Within r2SCAN, RhScGe (No. 189) is found to have a cell parameter a of 6.667 Å and a cell length c of 3.834 Å. When RhScGe (P-62m) is measured, a = 6.672, c = 3.794 Å.
An O atom (bonded to 4 In; 3.18 Å from the defect) at an O vacancy (charge 0; the missing O was bonded to 3 In; nearest metals In at 1.5 Å, In at 2.0 Å, In at 2.3 Å, In at 3.4 Å and In at 3.6 Å) in amorphous In2O3 was studied in r2SCAN (remark: such values missed their lab check; a learned potential made the glass; it may ionize in a larger cell), where its ¹⁷O QCC (C_Q) equals -1.96 MHz and its quadrupolar asymmetry parameter η_Q equals 0.06.
a single gas-phase pair of neutral Si and Sn atoms (lowest-energy spin-unrestricted solution found) was studied in scalar-relativistic r2SCAN, where its net unpaired electron count at an internuclear distance of 2.2 Å equals 2.
The P_O defect in MgO (No. 225) (M_tot = 1 μ_B at q = +2, M_tot = 2 μ_B at q = +1) was studied in DD-r2SCAN + one-dimensional multiphonon theory with HSE06 coupling (remark: one charge is never the lowest (negative U); a lower electronic state was found; one vibration describes it poorly; other routes probably dominate; such values missed their lab check badly, and real capture can be far faster), where its direct MPE electron capture cross section at 300 K (initial charge +2) equals 9.8e-22 cm².
Within r2SCAN+rVV10, SiMe3Cl adsorbed on chlorinated rutile TiO2(110), with 2.6 terminal Cl and 2.6 bridging Cl per nm² (molecular adsorbate, areal density 0.87 nm⁻²) is found to have a slab deformation energy of 0.11 eV, a ΔE_def of the adsorbate of 0.06 eV, an interaction energy of the deformed adsorbate and surface of -0.97 eV and a ΔE_c,nl on adsorption (nonlocal dispersion term) of -0.43 eV.
Within r2SCAN+rVV10//rev-vdW-DF2, a layer of adsorbed OH on Ni/Si-terminated NiSi(010) (lattice parameters b < a < c) (simulation cell of 1.16 nm² in the surface plane) (remark: not checked against measurements; the surface itself rearranges) is found to have an average formation energy per adsorbate at a coverage of 8.7 nm⁻², relative to gas-phase H2O and H2 of -1.36 eV, an average formation energy per adsorbate at a coverage of 10.4 nm⁻², relative to gas-phase H2O and H2 of -1.20 eV and an average formation energy per adsorbate at a coverage of 12.1 nm⁻², relative to gas-phase H2O and H2 of -1.08 eV.
Within ωB97M-V//ωB97X-D3(BJ), the gas-phase dissociation GaF3(OMe2)⁻ (in loosely held pieces) → GaF3⁻ + Me2O (remark: not checked against measurements) is found to have a dissociation energy at 0 K of 0.30 eV.
Within HISS, interstitial H near the interface of amorphous HfO2 on amorphous InGaZnO4 (0.3 Å into the amorphous HfO2 from interface 1, bonded to 1 O at charge +1, bonded to 1 In + 1 Zn at charge -1) (remark: one site in one model; one charge is only metastable; the same calculation in HSE06 missed its lab check) is found to have a +1/0 CTL referenced to the VBM of amorphous InGaZnO4 of 6.82 eV.
Within transition-state theory on rev-vdW-DF2//r2SCAN+rVV10 (no better than guessing on published processes), the initial uptake of MoCl5 after the inhibitor bis(dimethylamino)dimethylsilane (100 Pa; a full layer wherever it stays) on clean (001) surface of C54-phase TiSi2 compared with an amorphous SiO2 surface bearing 4.1 OH/nm² (10 Pa precursor partial pressure) (remark: this method missed its lab check on sticking probabilities; first steps on ideal surfaces, not a film's selectivity; one patch of a glass that a learned potential made; the slab has a lower form; this approach missed its lab check on selectivity) is found to have a log10 of the uptake rate ratio, TiSi2(001) versus SiO2, 250 °C of 9.2.
Within ωB97M-V//ωB97X-D3(BJ), gaseous C6F6 (name: hexafluorobenzene) is found to have a C 2p character of the added electron's orbital in the geometry-optimised anion of 56 %, a F 2p character of the added electron's orbital in the geometry-optimised anion of 15 %, a C 2s character of the added electron's orbital in the geometry-optimised anion of 14 %, a share of the attached electron's orbital in the relaxed anion not accounted for by the isolated atoms' occupied shells of 14 % and a root-mean-square radius of the excess electron's orbital at the optimized anion geometry of 2.3 Å.
Within PBEsol, Si at the coincidence interface of Ru(0001) with Al-terminated α-Al2O3(0001) (one solute atom per 0.76 nm², matched at 3:1 surface cells, rotated by 30°, Al2O3 strained by -1.6% and -1.6%) (remark: the same calculation in r2SCAN missed its lab check; an idealized interface, with no sites tried inside the Al2O3; the cell's two interfaces act on each other across the thin layer) is found to have a solute-induced change in the work of separation per solute atom in the Rice-Wang model, solute on the Ru side after fracture (negative = embrittling) of -0.57 eV.
the gas-phase reaction Ti(OtBu)4 → Ti(OH)(OtBu)3 + Me2C=CH2 was studied in ωB97M-V//PBE0-D3(BJ) (remark: not checked against measurements), where its enthalpy of activation at 298 K (one step) equals 221.8 kJ mol⁻¹, its one-step Gibbs energy of the transition state relative to the reactants at 298 K and 1 bar equals 220 kJ mol⁻¹, its one-step Gibbs energy of the transition state relative to the reactants at 500 K and 1 bar equals 218 kJ mol⁻¹ and its one-step Gibbs energy of the transition state relative to the reactants at 700 K and 1 bar equals 216 kJ mol⁻¹.
Within HSE06 on r2SCAN geometries, a Ga atom (bonded to 5 O; 2.65 Å from the defect) at interstitial H (charge -1; as a hydroxyl; nearest metals Ga at 2.5 Å, Ga at 2.6 Å, Ga at 2.6 Å, Ga at 2.7 Å and Ga at 2.8 Å) in amorphous Ga-Zn mixed oxide with a molar Ga-to-Zn ratio of 5:1 (remark: such values missed their lab check; a learned potential made the glass; metals trap two of the electrons, and in HSE06 such forms are almost never as stable as charge +1) is found to have a C_Q (e²qQ/h) of ⁷¹Ga of 19.4 MHz.
Within ωB97X-D3(BJ), the gas-phase abstraction TS for Zn(C2H5)2 + H → Zn(CH3CH)(C2H5) + H2 (on the doublet potential energy surface) is found to have an absolute value of the imaginary frequency of 1379 cm-1, a sum of Hirshfeld charges on the atoms of the first reactant of 0.05 e and a total spin population on the atoms of the first reactant of 0.56.
Within RPBE//rev-vdW-DF2, the reaction acac* + HI* → Hacac* + I* on Rh(111) (Hacac: acetylacetone (enol), acac: acetylacetonate) (remark: not checked against measurements) is found to have an energy of reaction with all species adsorbed separately of -1.77 eV.
Within rev-vdW-DF2//r2SCAN+rVV10, the reaction Ga* + 3 F* + Hhfac(g) → Ga vacancy + GaF2(hfac)(g) + HF(g) at a top Ga atom (originally bonded to 3 F and 2 O) on F-terminated β-Ga2O3(010) (11.6 F/nm²) (lateral cell area of 1.37 nm²) (remark: r2SCAN+rVV10 missed its lab check on which materials etch; the surface is metastable, as it has a lower form) is found to have an overall reaction energy per atom removed of 3.30 eV.
A Zn atom (neighbours O at 1.94, 1.98, 2.09 and 2.44 Å; nearest metal In at 2.95 Å; 2.01 Å from the defect) at an O vacancy (charge +1; the missing O was bonded to 1 In, 1 Ga and 1 Zn; nearest metals Ga at 1.7 Å, Zn at 2.0 Å, In at 2.5 Å, Ga at 3.1 Å and In at 3.4 Å) in amorphous mixed oxide of indium, gallium and zinc in the atomic proportions 1:3:2 was studied in r2SCAN (remark: not checked against measurements; a learned potential made the glass; the isotropic part lacks core polarization; this form is never the stable one in HSE06), where its a_iso(⁶⁷Zn) equals 109 MHz, its principal ⁶⁷Zn HFCC (smallest in magnitude) equals 100 MHz, its principal value of A(⁶⁷Zn) with the second-largest magnitude equals 103 MHz and its largest-magnitude principal value of the ⁶⁷Zn hyperfine tensor equals 124 MHz.
Within transition-state theory on r2SCAN+rVV10, the reaction [C2H5O]* + Ru(tmm)(CO)3 → [C2H5O]Ru(tmm)(CO)2* + CO (Ru(tmm)(CO)3 = tricarbonyl(trimethylenemethane)ruthenium) at a full inhibitor layer of ethanol (bound by EtOH + OH* → C2H5O* + H2O; 5.9 per nm²) on amorphous HfO2 with 6.7 OH per nm² (1.19 nm² cell, gas at 10 Pa) (remark: not checked against measurements; one patch of a glass that a learned potential made; with estimated vibrations) is found to have a log10 A (s⁻¹) for desorption of the gaseous product at 250 °C of 13.9.
an isolated pair of neutral Fe and Rb atoms (lowest electronic state found, head-on collision, by centre-of-mass energy) was studied in scalar-relativistic CCSD(T) (remark: not checked against measurements), where its r_min at 1 eV equals 2.205 Å, its r_min at 3 eV equals 1.899 Å, its r_min at 30 eV equals 1.298 Å, its r_min at 100 eV equals 1.025 Å, its r_min at 300 eV equals 0.803 Å and its r_min at 1000 eV equals 0.578 Å.
Within rev-vdW-DF2, the band of the scissor of NH2 bonded to Ga (6 modes per cell) on GaN(10-10), with one NH2 on each top Ga and one H on each top N (1.0 nm² cell) (remark: not checked against measurements) is found to have an IR intensity per cell from the dynamic dipole normal to the surface of 53 km/mol.
An O atom (bonded to 1 Ga and 2 Zn; 3.56 Å from the defect) at interstitial H (charge -1; as H on metal; nearest metals Zn at 1.6 Å, Zn at 1.8 Å, Zn at 3.3 Å, Ga at 3.4 Å and Ga at 3.7 Å) in InGaZnO4 (amorphous, low density, 5.24 g/cm³) was studied in r2SCAN (remark: such values missed their lab check; a learned potential made the glass; usually not the lowest form at this charge; the sign means little, as η is near 1), where its ¹⁷O QCC (C_Q) equals 4.08 MHz and its quadrupolar asymmetry parameter η_Q equals 0.95.
Within r2SCAN, a Zn atom (neighbours O at 1.83, 1.91 and 1.96 Å; nearest metal Zn at 2.94 Å; 2.34 Å from the defect) at an O vacancy (charge +1; the missing O was bonded to 5 Zn; nearest metals Zn at 2.2 Å, Zn at 2.2 Å, Zn at 2.3 Å, Zn at 2.4 Å and Zn at 2.7 Å) in amorphous Ga-Zn oxide (Ga:Zn = 1:5) (remark: not checked against measurements; a learned potential made the glass; it may ionize in a larger cell; the isotropic part lacks core polarization; this form is never the stable one in HSE06) is found to have an a_iso(⁶⁷Zn) of 12.8 MHz, a principal ⁶⁷Zn HFCC (smallest in magnitude) of 10.0 MHz, a principal value of A(⁶⁷Zn) with the second-largest magnitude of 12.0 MHz and a largest-magnitude principal value of the ⁶⁷Zn hyperfine tensor of 16.4 MHz.
The reaction H(g) + H* → H2(g) (abstraction by a radical) at a surface Ge atom next to Si on hydrogen-covered silicon (001) 2×1 surface (2.36 nm² slab cell) was studied in HSE06-D3(BJ)//r2SCAN+rVV10 with a CCSD(T) cluster correction (remark: not checked against measurements), where its overall reaction energy, from separated reactants to separated products equals -1.40 eV, its reaction energy to the adsorbed product state, referenced to the separated reactants, before desorption equals -1.44 eV and its energy cost of desorbing the gaseous product from the surface equals 0.03 eV.
Within r2SCAN ΔSCF on r2SCAN+rVV10 geometries, a surface Al atom (bonded to 6 Ni and 2 Al, and to O of the adsorbate; 0.2 Å above the adsorbate-free surface's top heavy atom) beside intact adsorbed AlMe2(OiPr) on clean (110)-oriented NiAl surface (coverage = 1.08/nm2) (remark: its lab check passed, but had no case like this; its calibration, in a metal, may not carry over) is found to have an Al 2p3/2 core-level binding energy relative to E_F (calibrated against one experimental peak) of 72.76 eV.
A C atom (bonded to 3 H and S) of intact adsorbed MeSO3H on O-covered Mo(110) (0.50 ML, threefold sites, 2×1) (coverage = 0.89/nm2) was studied in r2SCAN ΔSCF on r2SCAN+rVV10 geometries (remark: its lab check passed, but had no case like this; at best metastable, as a reacted form is lower), where its C 1s core-level binding energy relative to E_F (calibrated against one experimental peak) equals 285.79 eV.
Within harmonic transition-state theory on optB88-vdW//rev-vdW-DF2, the reaction AlClF* → AlCl* + F* on Al-terminated RuAl(100) (remark: the same calculation in rev-vdW-DF2 missed its lab check on barriers) is found to have a log10(k_1/s⁻¹), forward step, T = 200 °C of 6.9, a log10(k_1/s⁻¹), forward step, T = 300 °C of 8.0, a log10(k_1/s⁻¹), forward step, T = 400 °C of 8.8 and a log10 of the reverse rate constant in s⁻¹ at 300 °C, per site at unit coverages of 10.6.
The initial uptake of bis(ethylcyclopentadienyl)ruthenium after the inhibitor butanoic acid (100 Pa; a full layer wherever it stays) on bare Ru(0001) versus amorphous Si3N4 with 4.3 NH2 and 4.3 NH per nm² (10 Pa precursor partial pressure) was studied in transition-state theory on rev-vdW-DF2//r2SCAN+rVV10 (no better than guessing on published processes) (remark: this method missed its lab check on sticking probabilities; first steps on ideal surfaces, not a film's selectivity; one patch of a glass that a learned potential made; the slab has a lower form; this approach missed its lab check on selectivity; uptake on Ru(0001) is rough; uptake on Si3N4 may be too low), where its log10 uptake rate on Ru(0001) minus log10 uptake rate on Si3N4 at 150 °C equals 19.9.
Within rev-vdW-DF2//r2SCAN+rVV10, the reaction [C4H7O]* + MoF6 → F* + [C4H7O]MoF5* at a full inhibitor layer of butanal (bound by butanal → C4H7O* + ½ H2; 5.6 per nm²), less one molecule per cell, on clean TiN (100) facet (lateral cell area: 1.78 nm²) (remark: not checked against measurements) is found to have an E(adsorbed products) − E(separated reactants) of -1.63 eV.
the reaction Ir(Cp)* + H* → Ir* + CpH* on Ir(111) was studied in optB88-vdW//rev-vdW-DF2 (remark: this method puts whole depositions too far uphill), where its energy of reaction with all species adsorbed separately equals 0.94 eV.
Within r2SCAN+rVV10, dicobalt hexacarbonyl tert-butylacetylene adsorbed on Ge(100)-(2×1), with one H on each dimer atom (molecular adsorbate, areal density 0.78 nm⁻²) is found to have a minimum non-bonding separation of adsorbate Co from surface H of 3.15 Å.
Within rev-vdW-DF2, Si(OEt)4 adsorbed on bare Ru(0001) (coverage 0.99 per nm², intact) (remark: the same calculation in r2SCAN+rVV10 missed its lab check) is found to have an adsorption energy (negative if bound) of -1.61 eV.
Within HSE06, V_O+NH near the interface of amorphous Al2O3 on amorphous InGaZnO4 (2.4 Å into the a-InGaZnO4 from interface 1) (remark: one site in one model; a metastable level; the glass itself may hold the carrier; this method missed its lab check) is found to have a +1/0 CTL referenced to the VBM of amorphous InGaZnO4 of 0.91 eV.